Computed values

crystal & space group & case & method & remark & result & experiment \\
\hline
Pd$_2$PtSn & P4/mmm & -1.5% biaxial strain in the (001) plane & PBEsol & doubtful: the average over energy may be far from the value at the Fermi level itself, and can even change the other way & density of states within about 0.2 eV of the Fermi energy 0.302 states/eV per atom & - \\
V$_2$Fe & P$\bar{3}$m1 & at 2.5 GPa & r2SCAN & - & a-axis length 4.059 Å; unit cell dimension c 4.959 Å; mass density 7.403 g/cm^3; mean NN distance 2.459 Å; min. Fe–1NN distance 2.450 Å; maximum distance from Fe to its first-shell neighbors 2.509 Å & - \\
Co$_2$MnAl & P4/mmm & - & optB88-vdW & - & magnetic moment 1.01 μB/atom & Co2MnAl (Fm-3m): saturation moment per atom = 1.002 μB (polycrystal, 4.2 K, magnetisation at 70 kOe) \\
ZrNbAl$_4$ & F$\bar{4}$3m & - & HSE06 & doubtful: it includes the strain energy of another functional's geometry & heat of formation -0.48 eV atom⁻¹ & - \\